Simulation summary

| crystal | space group | system | method | remark | calculated band gap [eV] | lab value |
|---|---|---|---|---|---|---|
| SnGeTe2 | No. 8 | - | DFT (LDA) | - | 0.28 | - |
| CaFe2P2 | I4/mmm | (100) surface, 5.7 Å film | DFT (LDA) | - | 0.00 | - |
| Zn2PBr | No. 156 | nanosheet, 4 ML | MS2 | doubtful: the gap is so narrow that the bands may be crossed or inverted | 0.05 | - |
| rutile-type SiO2 | - | (110) facet, 15.0 Å slab | DFT-HSE06 | - | 5.56 | bulk SiO2 (P42/mnm): optical gap = 8.75 eV (single crystal, 290 K, optical absorption threshold) |
| SnBi | I-4m2 | (100) surface, 12.4 Å film | DFT-PBE | - | 0.00 | - |
| β-Ga2O3 | No. 12 | (100) facet, 6.1 Å slab | DFT-PBE | - | 2.07 | bulk Ga2O3 (β, C2/m): optical gap = 4.7 eV (single crystal, (100) face, UV transmission) |
| titanium silicide (TiSi) | - | (010) slab, t ≈ 7 Å, outermost Si atoms replaced with Cu | AM05 | - | 0.00 | - |
| hcp Rh | - | (0001) facet, 10.8 Å slab | DFT-PBE | - | 0.00 | bulk Rh (Fm-3m): band gap = 0 eV (a metal, no gap) |